First-principles data

fluorite-type SrCl2 (Fm-3m) | HSE06+D3 (remark: of the electrons alone, at long wavelengths) | refractive index n 1.67 | optical birefringence 0.000; vs expt.: refractive index 1.65 (at 589 nm)
Ba<sub>2</sub>O<sub>6</sub>WZn (Fm-3m, No. 225) | DFT-PBEsol (remark: of the electrons alone, at long wavelengths) | refractive index n 2.24 | optical birefringence 0.000
rutile SnO2 (P42/mnm) | HSEsol (remark: of the electrons alone, at long wavelengths) | refractive index n 1.97 | optical birefringence 0.0917; vs expt.: refractive index 2.09 (at 589 nm), size of the birefringence 0.1 (cassiterite, single crystal, at 589 nm)
zinc-blende AlAs | HSEsol (remark: of the electrons alone, at long wavelengths) | refractive index n 2.86 | optical birefringence 0.000; vs expt.: refractive index 3.3 (zincblende, about 540-590 nm where possible)
rutile F<sub>2</sub>Mn (P4<sub>2</sub>/mnm, No. 136), using the r2SCAN+U-optimized structure | DFT-HSE06 (remark: on the structure from r²SCAN+U, of the electrons alone, at long wavelengths) | refractive index n 1.51 | optical birefringence 0.0279; vs expt.: refractive index 1.4 (single crystal, at 6000 nm), size of the birefringence 0.029 (at 632 nm)
RbTiO(AsO4) (Pna21), on the r2SCAN+rVV10 structure | DFT-r2SCAN (remark: of the electrons alone, at long wavelengths) | refractive index n 1.90 | optical birefringence 0.114; vs expt.: refractive index 1.9184 (at 633 nm, greatest principal value), size of the birefringence 0.0782 (at 1064 nm)
HgIn<sub>2</sub>Te<sub>4</sub> (I-42m, No. 121) | DFT-r2SCAN (remark: of the electrons alone, at long wavelengths) | refractive index n 3.09 | optical birefringence 0.0225
CdCl2-type I<sub>2</sub>Ni (R-3m, No. 166), at the r2SCAN+U+rVV10 geometry | DFT-PBEsol (remark: on the structure from r²SCAN+U+rVV10, of the electrons alone, at long wavelengths) | refractive index n 3.40 | optical birefringence 0.163
orthorhombic CuGeO<sub>3</sub>, at the r2SCAN+U+rVV10 geometry | r²SCAN+U+rVV10 with independent particles and HSE06's gap, at 589 nm | refractive index n 1.93 | optical birefringence 0.149
α-CuN<sub>3</sub> | B3LYP (remark: of the electrons alone, at long wavelengths) | refractive index n 1.60 | optical birefringence 0.707
francisite (BiClCu<sub>3</sub>O<sub>8</sub>Se<sub>2</sub>), structure relaxed with r2SCAN+rVV10 | r²SCAN+rVV10 with independent particles and HSE06's gap, at long wavelengths | refractive index n 2.00 | optical birefringence 0.0635
BaNd<sub>2</sub>O<sub>10</sub>Ti<sub>3</sub> (P2<sub>1</sub>/m, No. 11) | revPBE (remark: of the electrons alone, at long wavelengths) | refractive index n 2.30 | optical birefringence 0.127
Fe<sub>2</sub>MgO<sub>4</sub> (Imma, No. 74), using the r²SCAN-D3 relaxed structure | DFT-HSE06 (remark: D3 may have made this false; on the structure from r²SCAN+D3, of the electrons alone, at long wavelengths) | refractive index n 2.17 | optical birefringence 0.0745; vs expt.: Fe2MgO4 (magnesioferrite, Fd-3m): refractive index 2.43 (at 671 nm, natural mineral, lithium light)
chalcopyrite P<sub>2</sub>SiZn | DFT (LDA) (remark: of the electrons alone, at long wavelengths) | refractive index n 3.30 | optical birefringence 0.0213; vs expt.: refractive index 3.31 (at 600 nm, in the basal plane, 300 K), size of the birefringence 0.007 (at 2066 nm, 300 K)
rock-salt PbTe (Fm-3m) | RPBE (remark: of the electrons alone, at long wavelengths) | refractive index n 4.89 | optical birefringence 0.000; vs expt.: refractive index 5.48 (at 18520 nm)
Sr2InNbO6 (P21/c) | r²SCAN0 (remark: of the electrons alone, at long wavelengths) | refractive index n 1.98 | optical birefringence 0.00615
Mn<sub>4</sub>Nb<sub>2</sub>O<sub>9</sub> (P-3c1, No. 165) | DFT-PBEsol (remark: of the electrons alone, at long wavelengths) | refractive index n 3.03 | optical birefringence 0.159
GdFeO3 (gadolinium orthoferrite) (Pnma, orthorhombic), using the r2SCAN+U-optimized structure | DFT-HSE06 (remark: on the structure from r²SCAN+U, of the electrons alone, at long wavelengths) | refractive index n 2.26 | optical birefringence 0.0420
BaNd2CuO5 (P4/mbm) | PBE+D3 (remark: of the electrons alone, at long wavelengths) | refractive index n 2.37 | optical birefringence 0.125
BaHo<sub>2</sub>O<sub>5</sub>Zn (Pnma, No. 62) | r²SCANh (remark: of the electrons alone, at long wavelengths) | refractive index n 2.01 | optical birefringence 0.0171
Ga<sub>2</sub>O<sub>4</sub>Sr (P2<sub>1</sub>/c, No. 14), structure relaxed with r2SCAN+rVV10 | DFT-r2SCAN (remark: of the electrons alone, at long wavelengths) | refractive index n 1.79 | optical birefringence 0.0387
aragonite CCaO<sub>3</sub>, r2SCAN-optimized structure | r²SCAN with independent particles and G0W0's gap, at 589 nm | refractive index n 1.61 | optical birefringence 0.156; vs expt.: refractive index 1.632 (aragonite, at 589 nm, mean of principal indices), size of the birefringence 0.156 (aragonite, at 589 nm)
La<sub>2</sub>O<sub>7</sub>Ti<sub>2</sub> (P2<sub>1</sub>, No. 4) | DFT-HSE06 (remark: of the electrons alone, at long wavelengths) | refractive index n 2.17 | optical birefringence 0.0880
CdI2-type Br<sub>2</sub>Co, at the r2SCAN+U+rVV10 geometry | r²SCAN+U+rVV10 with independent particles and G0W0's gap, at long wavelengths | refractive index n 2.09 | optical birefringence 0.0681